Calculated properties

| Formula | Symmetry | System | experiment | Functional | Result |
|---|---|---|---|---|---|
| AsGePZn | P3m1 | - | - | PBEsol | C33 145.6 GPa; C44 26.45 GPa |
| Al₅Co | R-3c | - | - | LDA | C33 171.0 GPa; C44 9.34 GPa |
| CdI2-type magnesium diiodide | - | - | - | PBE+rVV10L | C33 15.79 GPa; C44 3.73 GPa; ν_H 0.259 |
| Si₃Sn | P-4m2 | - | - | PBE | C33 117.7 GPa; C44 57.46 GPa; ν_H 0.213; Vickers hardness predicted by an empirical model 7.291 GPa; longitudinal wave velocity of the polycrystalline aggregate 6.141 km s⁻¹; speed of sound (shear waves, polycrystal) 3.709 km s⁻¹ |
| Br₆PbZr | P312 | - | - | rev-vdW-DF2 | C33 19.53 GPa; C44 3.29 GPa; ν_H 0.320 |
| Ba₂O₆SbTa | P4/mmm | - | - | PBEsol | C33 205.5 GPa; C44 47.37 GPa |
| N₂NbTa | P-6m2 | - | - | PBE | C33 797.8 GPa; C44 226.9 GPa |
| AgBr₂Cu | P3m1 | - | - | GFN1-xTB (tight binding) | C33 69.07 GPa; C44 5.49 GPa |
| Sr2Y2CP2 | P-6m2 | - | - | PBEsol | C33 98.86 GPa; C44 20.94 GPa |
| AsGaIn₂P₂ | I-4m2 | - | - | r2SCAN | C33 106.7 GPa; C44 45.91 GPa; ν_H 0.273; Vickers hardness predicted by an empirical model 5.627 GPa; longitudinal wave velocity of the polycrystalline aggregate 4.936 km s⁻¹; speed of sound (shear waves, polycrystal) 2.759 km s⁻¹ |
| silver hydrogen difluoride (AgHF₂) | R-3m | - | - | r2SCAN | C33 71.64 GPa; C44 2.32 GPa; ν_H 0.479; longitudinal wave velocity of the polycrystalline aggregate 3.315 km s⁻¹; speed of sound (shear waves, polycrystal) 0.669 km s⁻¹; θ_D from elastic constants 94.53 K |
| Sn3N4 | P31c | - | - | PBEsol | C33 184.9 GPa; C44 42.39 GPa |
| Al₃O₆Sc | R-3 | - | - | r2SCAN | C33 339.5 GPa; C44 86.56 GPa; ν_H 0.241; longitudinal wave velocity of the polycrystalline aggregate 9.808 km s⁻¹; speed of sound (shear waves, polycrystal) 5.728 km s⁻¹; θ_D from elastic constants 884.1 K |
| C₅Si₄Ta | P3m1 | - | - | GFN1-xTB (tight binding) | C33 377.4 GPa; C44 61.25 GPa |
| O₆Pb₂SnZr | P4/mmm | - | - | PBE | C33 271.0 GPa; C44 69.86 GPa; ν_H 0.282; longitudinal wave velocity of the polycrystalline aggregate 5.547 km s⁻¹; speed of sound (shear waves, polycrystal) 3.056 km s⁻¹; θ_D from elastic constants 417.5 K |
| wurtzite magnesium monoxide | P6₃mc | at the lattice parameters of ZnO | unstrained MgO (Fm-3m): Poisson's ratio = 0.185 (isotropic average of measured elastic constants), Debye temperature = 941 K; unstrained MgO (rock salt, Fm-3m): longitudinal speed of sound = 9.707 km/s (300 K, Hill average of single-crystal elastic constants, ultrasonic pulse), transverse speed of sound = 6.014 km/s (300 K, Hill average of single-crystal constants, ultrasonic pulse) | PBEsol | C33 175.3 GPa; C44 48.91 GPa; ν_H 0.326; longitudinal wave velocity of the polycrystalline aggregate 8.198 km s⁻¹; speed of sound (shear waves, polycrystal) 4.168 km s⁻¹; θ_D from elastic constants 609.8 K |
| Al₆O₁₂Te | R-3 | - | - | PBEsol | C33 339.4 GPa; C44 145.9 GPa; ν_H 0.277; longitudinal wave velocity of the polycrystalline aggregate 9.067 km s⁻¹; speed of sound (shear waves, polycrystal) 5.038 km s⁻¹; θ_D from elastic constants 798.9 K |
| rhombohedral germanium(II) telluride | - | - | Poisson's ratio = 0.27 (resonant ultrasound spectroscopy at room temperature), longitudinal speed of sound = 3.384 km/s (rhombohedral, ceramic, 300 K, ultrasonic flaw detector), transverse speed of sound = 1.74 km/s (polycrystal, 300 K, resonant ultrasound), Debye temperature = 166 K (calorimetric, low-temperature limit) | LDA | C33 64.17 GPa; C44 46.52 GPa; ν_H 0.197; longitudinal wave velocity of the polycrystalline aggregate 3.862 km s⁻¹; speed of sound (shear waves, polycrystal) 2.372 km s⁻¹; θ_D from elastic constants 265.2 K |
| AlCu₂O₄Sc | P-3m1 | - | - | r2SCAN | C33 487.4 GPa; C44 28.99 GPa; ν_H 0.336; longitudinal wave velocity of the polycrystalline aggregate 7.111 km s⁻¹; speed of sound (shear waves, polycrystal) 3.537 km s⁻¹; θ_D from elastic constants 526.4 K |
| AlInSb₂ | P3m1 | - | - | PBEsol | C33 90.89 GPa; C44 21.61 GPa; ν_H 0.282; Vickers hardness predicted by an empirical model 3.712 GPa; longitudinal wave velocity of the polycrystalline aggregate 4.016 km s⁻¹; speed of sound (shear waves, polycrystal) 2.214 km s⁻¹ |
| LaNaO₆Sn₂ | P4/mmm | pressurized to 12 GPa | - | PBE | C33 355.6 GPa; C44 59.03 GPa |
| GeSSe | P3m1 | - | - | PBE+D3(BJ) | C33 35.08 GPa; C44 10.86 GPa |
| C₃GeSi₃Sn | P3m1 | - | - | GFN1-xTB (tight binding) | C33 299.4 GPa; C44 33.61 GPa; ν_H 0.313; Vickers hardness predicted by an empirical model 8.917 GPa; longitudinal wave velocity of the polycrystalline aggregate 6.933 km s⁻¹; speed of sound (shear waves, polycrystal) 3.616 km s⁻¹ |
| wurtzite GaAs | P63mc | - | GaAs (F-43m): Poisson's ratio = 0.244 (isotropic average of measured elastic constants), Knoop hardness = 750 kgf/mm², or 7.35 GPa (50 g load), longitudinal speed of sound = 5.24 km/s, transverse speed of sound = 3.35 km/s (300 K) | PBE | C33 138.7 GPa; C44 32.38 GPa; ν_H 0.231; Vickers hardness predicted by an empirical model 6.034 GPa; longitudinal wave velocity of the polycrystalline aggregate 4.749 km s⁻¹; speed of sound (shear waves, polycrystal) 2.810 km s⁻¹ |